{"formula": "ScMnPd₂(101) slab", "sg": "P4/mmm", "xc": "r²SCAN", "surface energy [J/m²]": 1.6}
{"formula": "In₇Te", "sg": "Fm-3m", "xc": "r²SCAN", "formation energy [eV/atom]": 0.0}
{"formula": "CuNOF₆(010) slab", "sg": "C2", "xc": "r2SCAN+U+rVV10", "remark": "perhaps lowered by a distortion", "surface energy [J/m²]": 0.1}
{"formula": "MgAl₃SiN₅", "sg": "P2₁", "xc": "r2SCAN+rVV10", "total magnetic moment per atom [μB per atom]": 0.0}
{"formula": "r-boron monosulfide", "sg": "R-3m", "xc": "r2SCAN+rVV10", "total magnetic moment per atom [μB per atom]": 0.0}
{"formula": "Zn₃MnO₄", "sg": "I-42m", "case": "temperature: 300, mass of: Mn, mass: 65.4", "xc": "Boltzmann equation in r2SCAN+U, with Mn's mass set to 65.4", "mean relative phonon linewidth at 300 K (BTE, r2SCAN+U, one element's mass changed) [%]": 0.77, "relative coherence contribution to the lattice thermal conductivity at 300 K (BTE, r2SCAN+U, mass of one element modified) [%]": 1.39, "relative contribution of four-phonon processes to the scattering of heat-carrying modes at 300 K, from the r²SCAN+U Boltzmann transport equation with the atomic mass of one element modified [%]": 16.4, "mean free path above which phonons carry half of the heat at 300 K (Boltzmann transport equation, r²SCAN+U, altered mass for one element) [nm]": 102.1}
{"formula": "WMo₂Tc", "sg": "Fm-3m", "xc": "r²SCAN", "total magnetic moment per atom [μB per atom]": 0.0}
{"formula": "LuAP (LuAlO₃)", "sg": "P6₃cm", "case": "temperature: 300", "xc": "Boltzmann equation in PET-MAD, on a structure that the potential relaxed and DFT didn't", "proportion of lattice thermal conductivity due to interband phonon tunnelling at 300 K (Boltzmann transport, machine-learned interatomic potential) [%]": 5.00, "four-phonon scattering fraction for heat-carrying phonons at 300 K (BTE, MLIP) [%]": 5.0, "Λ_50 at 300 K (phonon BTE, MLIP) [nm]": 77.9, "phonon thermal conductivity along a at 300 K from the BTE with MLIP force constants [W/m·K]": 13.02, "κ_L along b at 300 K (BTE, MLIP) [W/m·K]": 13.02, "c-axis lattice thermal conductivity at 300 K from the Boltzmann transport equation with a machine-learned potential [W/m·K]": 15.60, "observed": "LuAlO3 (perovskite, Pnma): thermal conductivity = 11 W/(m K) (single crystal, 298 K, undoped, approximate average of literature data), thermal conductivity = 11 W/(m K) (298 K, undoped, average of literature values)"}
{"formula": "Pb3Bi2Te6", "sg": "R-3m", "xc": "r2SCAN+rVV10", "cell volume per atom [Å³/atom]": 35}
{"formula": "Ta₂VB₂", "sg": "P4/mbm", "xc": "r2SCAN, from the Fermi surface", "direction-averaged plasma frequency [eV]": 4.26}
{"formula": "Hf₂CoRhSb₂", "sg": "I-42d", "xc": "r²SCAN", "theoretical bandgap energy [eV]": 1.0}
{"formula": "LiAl₅S₈", "sg": "P4₃32", "xc": "r²SCAN", "theoretical minimum vertical gap between the valence and conduction bands [eV]": 2.69}
{"formula": "CaAu₂O₄", "sg": "I4₁/a", "xc": "r2SCANh", "cell volume per atom [Å³/atom]": 13, "observed": "volume = 12.86 Å³/atom (diffraction)"}
{"formula": "Y₃RuO", "sg": "Pnma", "xc": "r²SCAN", "formation energy [eV/atom]": -1.5}
{"formula": "Cd₄SiAs₄(110) slab", "sg": "P-42₁c", "xc": "r2SCAN+rVV10", "IP [eV]": 5.0}
{"formula": "ZrNb2Ge6", "sg": "C222", "xc": "r2SCAN with the coupling to phonons", "electronic specific heat coefficient γ calculated with r2SCAN [mJ/(mol K²)]": 5.40}
{"formula": "CsTaO3", "sg": "P21/c", "xc": "HSE06", "formation energy [eV/atom]": -2.7}
{"formula": "Cu2O(SeO3)", "sg": "P213", "xc": "r2SCAN+U", "site magnetic moment (max.) [Bohr magnetons]": 0.69, "spontaneous magnetization [T]": 0.13, "ferromagnetic stabilization energy relative to the lowest competing magnetic order [meV per magnetic atom]": -11, "observed": "ordered moment = 0.61 μB (for Cu, total ordered moment per Cu, two-sublattice ferrimagnetic model, neutron powder diffraction), saturation moment per atom = 0.151 μB (single crystal, 5 K, magnetometry)"}
{"formula": "La₂Lu(BO₃)₃", "sg": "P2₁/c", "xc": "r²SCAN", "density ρ [g cm⁻³]": 5.87, "E_hull (compound itself excluded from the hull) [meV per atom]": 28, "cohesive energy per atom [eV/atom]": 7.07}
{"formula": "cadmium arsenate (Cd₃(AsO₄)₂)", "sg": "P2₁/c", "xc": "r²SCAN", "theoretical bandgap energy [eV]": 2.4}
{"formula": "RbBa₂Al₅Si₃O₁₆(100) slab", "sg": "P1", "xc": "r²SCAN", "remark": "may be polar", "surface energy [J/m²]": 1.4}
{"formula": "CuNbO₃", "sg": "R3c", "xc": "a switching path (energies and Berry phases in r2SCAN)", "intrinsic coercive field [MV/cm]": 1.0}
{"formula": "Cd₃Se₂S", "sg": "Cc", "xc": "r2SCAN+rVV10", "formation energy [eV/atom]": -0.7}
{"formula": "Cs9AuO", "sg": "Cmmm", "xc": "r²SCAN", "total magnetic moment per atom [μB per atom]": 0.0}
{"formula": "α-zinc silicate", "xc": "derived from first-order quasi-harmonic phonons in HSE06 (with r2SCAN's k-mesh correction)", "HSE06 thermoelastic relaxation strength Δ at 300 K [parts per thousand]": 0.25}
{"formula": "Ni₃CdZn₂Al₁₂(110) slab", "sg": "I4/mcm", "case": "no spin", "xc": "r²SCAN", "surface energy [J/m²]": 1.1}
{"formula": "Na₄Ca₄Mn₈Sn₃Sb₅(001) slab", "sg": "P4mm", "xc": "r²SCAN", "surface energy [J/m²]": 0.3}
{"formula": "ZrPdSn", "sg": "F-43m", "xc": "r²SCAN", "cell volume per atom [Å³/atom]": 21, "observed": "volume = 21.05 Å³/atom (diffraction)"}
{"formula": "Sm3BiO3", "sg": "P42/mnm", "case": "temperature: 300", "xc": "Boltzmann equation in r2SCAN", "mean phonon Γ/ω (r2SCAN, 300 K) [%]": 14.7}
{"formula": "Fe₁₁Co₁₂B₆", "sg": "Fm-3m", "xc": "r²SCAN", "cell volume per atom [Å³/atom]": 10}
{"formula": "In₄O₆F", "sg": "P-43m", "xc": "r2SCAN+rVV10", "theoretical bandgap energy [eV]": 0.0}
{"formula": "Cs₂I₃O₈(IO₃)", "sg": "P2₁", "xc": "HSEsol", "theoretical minimum vertical gap between the valence and conduction bands [eV]": 4.30, "theoretical E_gap with SO coupling [eV]": 4.22, "density ρ [g cm⁻³]": 5.09, "E_hull (compound itself excluded from the hull) [meV per atom]": -22}